Computed values

When Ga5As4Sb [Imm2] is calculated with DFT-PBEsol, the volume is 23.8 Å³ per atom. When intermetallic PtAg3 [Pm-3m] (at a pressure of 4 GPa) is calculated with SevenNet-l3i5 (machine-learned potential), the volume is 16.8 Å³ per atom. We ran mBEEF on palladium [Fm-3m] (-0.8% (110) biaxial strain) and found that its volume is 14.6 Å³ per atom. As measured, unstrained Pd (Fm-3m) has a volume of 14.75 Å³/atom (diffraction). We ran SevenNet-l3i5 (machine-learned potential) on intermetallic Ni4Ag [Immm] (remark: doubtful: it relaxed to a cell whose proportions differ from the given one's by over 8%) and found that its volume is 12.5 Å³ per atom. We ran DFT-PBEsol on intermetallic LaZn4 [I4/mmm] and found that its volume is 18.4 Å³ per atom. When LaZn4 (Cmcm) is measured, the volume is 20.01 Å³/atom (296 K, diffraction). When gold monoselenide [C2/m] is calculated with vdW-DF3-opt2, the volume is 23.0 Å³ per atom. In the lab, it shows a volume of 23.02 Å³/atom (diffraction). We ran PET-OMAD-S (machine-learned potential) on Al4PAs3 [R3m] and found that its volume is 22.3 Å³ per atom. When WRu3Ga2 [P4/mmm] is calculated with DFT-r2SCAN, the volume is 13.9 Å³ per atom. We ran rVV10 on Zr4Te7Se [P3m1] and found that its volume is 30.8 Å³ per atom. We ran PET-OMAD-S (machine-learned potential) on intermetallic TaRu2 [P-6m2] and found that its volume is 14.7 Å³ per atom. We ran DFT-PBEsol on the rubidium potassium thallium chloride Rb2KTlCl4 [P2/m] and found that its volume is 33.0 Å³ per atom. We ran AM05 on the francium rubidium silver telluride FrRbAg2Te2 [P-3m1] (at a pressure of 3 GPa) and found that its volume is 32.5 Å³ per atom. We ran DFT (LDA) on TiNb2CN2 [I4mm] and found that its volume is 10.3 Å³ per atom. When GeSiO4 [Cmmm] (-0.8% (010) biaxial strain) is calculated with rigid-ion Morse (force field), the volume is 8.8 Å³ per atom. We ran mBEEF on intermetallic ZrNiCuAl [F-43m] and found that its volume is 14.3 Å³ per atom. We ran PET-OMAD-S (machine-learned potential) on quartz-type germanium(IV) oxide (+3% (0001) biaxial strain) and found that its volume is 14.2 Å³ per atom. As measured, unstrained GeO2 (P3121) has a volume of 13.54 Å³/atom (298 K, diffraction).